DFT results

formula & symmetry & system & method & remark & result & lab value \\
\hline
SnO & No. 64 & - & HSE06+D3 & doubtful & hole effective mass (harmonic mean over directions) 0.724 m_e & - \\
Fe9Al2Ga & No. 12 & ordered C2/m structure & HSEsol & doubtful: the cells may be in different spin or electronic states, so their differences needn't come from the stated change & density of electronic states g(E) within roughly 0.4 eV on either side of the Fermi level 0.359 states/eV per atom; DOS spin polarization near EF -36.18 %; largest on-site spin moment 2.982 Bohr magnetons & - \\
PtNiCu3Al5 & No. 99 & - & BEEF-vdW & - & mean atomic volume 13.5 Å³/atom & - \\
InSnBi & No. 107 & - & SCAN+rVV10 & doubtful: it relaxed to a cell whose proportions differ from the given one's by over 8% & mean atomic volume 28.0 Å³/atom & - \\
RuCo2NiAl2 & P3m1 & - & GAM & doubtful & heat of formation -0.28 eV/atom & - \\
K2PbCd2Te4 & No. 12 & -2% uniaxial strain parallel to [100] & HSE & - & calculated min. direct gap 2.243 eV; energy difference ΔE with respect to the unstrained lattice 1.877 meV per atom; stress along the uniaxial loading direction (positive for tension) -0.778 GPa & - \\
TiPt2S2Se4 & P-3m1 & +1% biaxial strain in the (0001) plane & r2SCAN+D3(BJ) & - & density of electronic states g(E) within roughly 0.2 eV on either side of the Fermi level 0.279 states/eV per atom; energy difference ΔE with respect to the unstrained lattice 2.026 meV per atom; average of the two in-plane principal stresses (tension taken as positive) 1.586 GPa & - \\
LaCoSbS & No. 166 & - & r²SCAN & - & heat of formation -0.99 eV/atom & - \\
RuFe2AlC & No. 123 & magnetic configuration: parallel & r²SCAN & - & density of electronic states g(E) within roughly 0.4 eV on either side of the Fermi level 0.609 states/eV per atom; DOS spin polarization near EF -31.61 %; largest on-site spin moment 2.127 Bohr magnetons & - \\
LaPdZn & No. 62 & -1% uniaxial strain parallel to [001] & r2SCAN+SOC & - & calculated VBM–CBM gap 0.00 eV & - \\
InAl4P4N & No. 44 & - & GGA-PBEsol & - & min. optical phonon freq. at Γ (imag. as negative) 74.90 cm⁻¹ & - \\
BaZrO3 & I4/mcm & - & AM05 & - & calculated min. direct gap 3.272 eV & BaZrO3 (cubic perovskite, Pm-3m): smallest direct gap 4.89 eV (UV-visible transmittance) \\